{"compound": "tetragonal Na3AlF6", "space_group": "#139", "system": "at 5 GPa", "method": "DD-PBE0", "calculated band-gap energy [eV]": 12.01}
{"compound": "monoclinic SnBiS", "space_group": "#12", "system": "at 3 GPa", "method": "r2SCAN+rVV10", "largest Sn–ligand distance in the first coordination shell [Å]": 2.423, "relative change in volume ΔV/V0 [%]": -7.760}
{"compound": "monoclinic ZrTi3Si3Ge", "space_group": "#6", "method": "GGA-PBEsol", "heat of formation [eV per atom]": -0.83}
{"compound": "monoclinic W2Mo2NbCrC6", "space_group": "#8", "system": "-1.2% biaxial strain in the (001) plane", "method": "PET-OMAD-S (machine-learned potential)", "strain energy Es [meV atom⁻¹]": 6.886, "mean in-plane normal stress in the tension-positive convention [GPa]": -9.194}
{"compound": "rhombohedral Bi2Te3", "space_group": "#166", "system": "at 2 GPa", "method": "HSE", "calculated band-gap energy [eV]": 0.00, "observed": "Bi2Te3 (tellurobismuthite, R-3m) at ambient pressure: band gap 0.15 eV"}
{"compound": "cubic MgScRhPt", "space_group": "#216", "method": "r²SCAN", "electronic density of states near the Fermi level (within about 0.2 eV) [states/eV per atom]": 0.451, "average band velocity magnitude at EF [10⁵ m/s]": 4.173, "Hill shear modulus [GPa]": 42.35, "aggregate Young's modulus Y (VRH) [GPa]": 115.6, "elastic modulus C11 [GPa]": 168.5, "elastic modulus C12 [GPa]": 130.6}
{"compound": "tetragonal Cu2RhCo4Ni", "space_group": "#123", "method": "GGA-PBEsol", "atomic volume [Å^3/atom]": 11.1}
{"compound": "monoclinic In6S7", "space_group": "#11", "system": "-1.5% biaxial strain in the (001) plane", "method": "MACE-MPA-0 (machine-learned potential)", "atomic volume [Å^3/atom]": 23.8, "observed": "unstrained In6S7 (P21/m): volume 22.86 Å³/atom (diffraction)"}
{"compound": "NbS2", "space_group": "P63/mmc", "system": "started as P63/mmc", "method": "r²SCAN", "electronic density of states near the Fermi level (within about 0.4 eV) [states/eV per atom]": 0.575}
{"compound": "tetragonal Cs2SnCl2At2", "space_group": "#139", "method": "HSE12", "calculated band-gap energy [eV]": 2.32}
{"compound": "orthorhombic Li4MnNiGe2S8", "space_group": "#38", "method": "PET-OMat-S (machine-learned potential)", "remark": "without LO-TO splitting", "top zone-centre optical mode [cm⁻¹]": 389}
{"compound": "tetragonal Mg3ZnN2O", "space_group": "#123", "method": "r²SCAN", "heat of formation [eV per atom]": -1.26}